HSE06@PBE run on Si2 Sn1 (space group P3m1, no. 156), (11-20) slab, hydrogen-terminated film, 4.1 Å thick finished: calculated smallest direct gap = 2.679 eV
revPBE run on MgGeN2 (space group R-3m), neutral N vacancy, 28-atom cell finished: calculated widest gap near the Fermi level = 1.363 eV, calculated gap between filled and empty levels = 0.000 eV; vs measured: MgGeN2 (Pna21): band gap = 4.28 eV (film, optical transmittance)